Computed values

When AgCu2Sn [P-6m2] (+0.8% isotropic strain within the (0001) plane) is calculated with PBEsol, the atomic volume is 18 Å3/atom.
When MnP-type palladium monogermanide [Pnma] is calculated with PBEsol, the atomic volume is 16 Å3/atom. In experiments on PdGe (Pnma), the volume is 15.75 Å³/atom (diffraction).
When Ag5InSn2 [Pmm2] (+1.6% isotropic strain within the (010) plane) is calculated with PBE, the atomic volume is 21 Å3/atom.
We ran AM05 on wurtzite copper monoiodide (uniaxial strain ∥ [0001]: +2%) and found that its atomic volume is 27 Å3/atom. Measurements on unstrained CuI (P63mc) find a volume of 28.51 Å³/atom (diffraction).
We ran PBEsol on YNbCoAu [Amm2] (under an applied pressure of 3 GPa) and found that its atomic volume is 18 Å3/atom.
We ran PBE on Ti2NbN3 [C2/m] (ordered, space group C2/m, 44% unlike pairs) and found that its atomic volume is 10 Å3/atom.
We ran r2SCAN on ordered NiSi0.25Ge0.75 [Pm] (+2% isotropic strain within the (001) plane) and found that its atomic volume is 13 Å3/atom.
We ran PET-MAD-S 1.6 (machine-learned potential) on ordered Ga0.5Al0.5N [P3m1] (ordered, space group P3m1, 25% unlike pairs) and found that its atomic volume is 11 Å3/atom.
We ran PET-OMAD-S (machine-learned potential) on ordered In0.5Al0.5N [Cm] (+1.2% isotropic strain within the (100) plane) and found that its atomic volume is 13 Å3/atom.
We ran PBE on ZrTiGe2Si2 [P2] (+0.5% isotropic strain within the (001) plane) and found that its atomic volume is 17 Å3/atom.
When K10EuSn12 [I-43m] is calculated with PBE+U, the atomic volume is 39 Å3/atom.
When InGa2As2Sb [P3m1] (+4.5% isotropic strain within the (0001) plane) is calculated with PBEsol, the atomic volume is 28 Å3/atom.